Computed values

Experimentally, InN (P63mc) has a band gap of 0.7 eV (photoluminescence). r²SCAN+rVV10 predicts that wurtzite InN (P63mc) has a theoretical electronic band gap of 0.06 eV.

HSE06 gives Li<sub>2</sub>BaCaH<sub>6</sub> (Cm, #8) a theoretical electronic band gap of 3.08 eV.

r2SCAN predicts that CsPbZrF<sub>7</sub> (Cmcm, #63) has a theoretical electronic band gap of 5.56 eV.

r²SCAN+rVV10 predicts that BaInSiH (R-3m) has a theoretical electronic band gap of 0.00 eV.

HSE06 gives Ca(HF)(AsF<sub>6</sub>)<sub>2</sub> (P2<sub>1</sub>/c, #14) a theoretical electronic band gap of 8.05 eV.

DD-r²SCANH with spin-orbit coupling gives SrLu2O4 (Fd-3m) a theoretical electronic band gap of 6.16 eV.

HSE06 predicts that Cu3PSe2S2 (Pmn21) has a theoretical electronic band gap of 1.59 eV.

HSE06+D3 gives In<sub>2</sub>TeO<sub>6</sub> (P4<sub>2</sub>/mnm, #136) a theoretical electronic band gap of 2.75 eV.

HSE06 gives TlSbF6 (R-3) a theoretical electronic band gap of 5.34 eV.

HSE06 gives NaBiGe<sub>2</sub>Cl<sub>14</sub> (P-31c, #163) a theoretical electronic band gap of 2.31 eV.

HSE06 predicts that AuAl<sub>5</sub>S<sub>8</sub> (F-43m, #216) has a theoretical electronic band gap of 2.09 eV.

r²SCAN+rVV10 predicts that BaCaSbH (P4/nmm, #129) has a theoretical electronic band gap of 0.80 eV.

r²SCAN+rVV10 gives Si2N3H (Cmc21) a theoretical electronic band gap of 5.65 eV.

HSE06 gives nitratine (NaNO3) (R-3c) a theoretical electronic band gap of 5.16 eV.

In the lab, ThIrSi (tetragonal, I41md) shows a band gap of 0 eV (a metal, no gap). PBE predicts that ThIrSi (P4/nmm, #129) has a theoretical electronic band gap of 0.00 eV.

HSE06 gives CsSrI<sub>3</sub> (Cmcm, #63) a theoretical electronic band gap of 4.77 eV.

Experimentally, CuAlS2 (chalcopyrite) has a band gap of 3.5 eV (approximate). HSE06+D3 gives CuAlS<sub>2</sub> (Cmmm, #65) a theoretical electronic band gap of 2.88 eV.

HSE06 gives Li<sub>3</sub>O(OH) (Ima2, #46) a theoretical electronic band gap of 5.46 eV.

Experiment gives PtTe2 (layered 1T, P-3m1) a band gap of 0.5 eV (monolayer, scanning tunneling spectroscopy). HSE06 predicts that moncheite (PtTe<sub>2</sub>) has a theoretical electronic band gap of 0.00 eV.

HSE06 with spin-orbit coupling gives LiMgPO<sub>4</sub> (Cmcm, #63) a theoretical electronic band gap of 7.34 eV.

DD-RSH-CAM with spin-orbit coupling gives MgICl (P-3m1, #164) a theoretical electronic band gap of 4.77 eV.

HSE06 gives Cs<sub>2</sub>S (R-3m, #166) a theoretical electronic band gap of 2.95 eV.

GW (G₀W₀@r²SCAN) predicts that Ba3In2O5Se (P4/mmm) (start: r²SCAN) has a theoretical electronic band gap of 2.09 eV.

r2SCAN predicts that AcNiGe<sub>2</sub> (Pmmn, #59) has a theoretical electronic band gap of 0.00 eV.

r²SCAN+rVV10 predicts that KAgPtCl6 (R3) has a theoretical electronic band gap of 1.83 eV.

HSE06 predicts that KVO<sub>2</sub>(OH)<sub>2</sub> (P2<sub>1</sub>2<sub>1</sub>2<sub>1</sub>, #19) has a theoretical electronic band gap of 5.31 eV.

HSE06 gives Nd<sub>2</sub>TeS<sub>2</sub> (P-3m1, #164) (remark: 4f levels left out) a theoretical electronic band gap of 2.37 eV.

r²SCAN+rVV10 predicts that ordered Cs<sub>0.5</sub>Rb<sub>0.5</sub>S (Pmmn, #59) has a theoretical electronic band gap of 1.99 eV.

HSE06 gives SI<sub>2</sub>O<sub>6</sub> (C2/c, #15) a theoretical electronic band gap of 3.08 eV.

HSE06 predicts that KPbBr<sub>3</sub> (R-3, #148) has a theoretical electronic band gap of 4.12 eV.

r2SCAN gives Lu3Y2Pt2In (I4cm) a theoretical electronic band gap of 0.00 eV.

DD-r²SCANH with spin-orbit coupling predicts that Ba<sub>2</sub>LuIn<sub>3</sub>O<sub>8</sub> (Pmc2<sub>1</sub>, #26) has a theoretical electronic band gap of 4.62 eV.